First-principles data

CoAuAs$_{4}$ (C2/m, #12)
functional: rev-vdW-DF2
density of electronic states g(E) within roughly 0.2 eV on either side of the Fermi level: 0.532 states/eV per atom

La2Co3 (Cmce), +1% biaxial strain in the (001) plane
functional: DFT-PBE
density of electronic states g(E) within roughly 0.2 eV on either side of the Fermi level: 0.955 states/eV per atom
DOS spin polarization near E$_{F}$: -27.43 %
highest spin moment of any atom: 0.869 μ_B
energy relative to the unstrained structure: 0.336 meV atom⁻¹
direction-averaged in-plane stress σ$_{ip}$ (positive for tension): 0.306 GPa
measured: unstrained La2Co3 (Cmce): ordered moment = 0.35 μB (powder, for Co, neutron diffraction)

ZrTi$_{2}$VSi$_{4}$ (Pmmm, #47), 20 GPa
functional: DFT-PBEsol
density of electronic states g(E) within roughly 0.2 eV on either side of the Fermi level: 0.555 states/eV per atom

Li$_{3}$TaTe$_{4}$ (Pm-3m, #221)
functional: DFT-PBE
density of electronic states g(E) within roughly 0.2 eV on either side of the Fermi level: 0.881 states/eV per atom

CrAuS2 (P-3m1, trigonal), at the lattice parameters of AuCrSe2
functional: r2SCAN+rVV10
density of electronic states g(E) within roughly 0.2 eV on either side of the Fermi level: 0.171 states/eV per atom
average v$_{F}$: 3.352 10⁵ m/s
DOS spin polarization near E$_{F}$: 56.97 %
highest spin moment of any atom: 3.350 μ_B

MoWO$_{5}$ (Amm2, #38)
functional: PW91
density of electronic states g(E) within roughly 0.2 eV on either side of the Fermi level: 0.289 states/eV per atom

SnSbCl (P3m1), at 6 GPa
functional: DFT (LDA)
remark: doubtful
density of electronic states g(E) within roughly 0.2 eV on either side of the Fermi level: 0.378 states/eV per atom

MnPtAgGe (F-43m), on the lattice of MnCoAgGe
functional: DFT-PBEsol
density of electronic states g(E) within roughly 0.2 eV on either side of the Fermi level: 0.372 states/eV per atom
average v$_{F}$: 5.278 10⁵ m/s
DOS spin polarization near E$_{F}$: 17.25 %
highest spin moment of any atom: 3.496 μ_B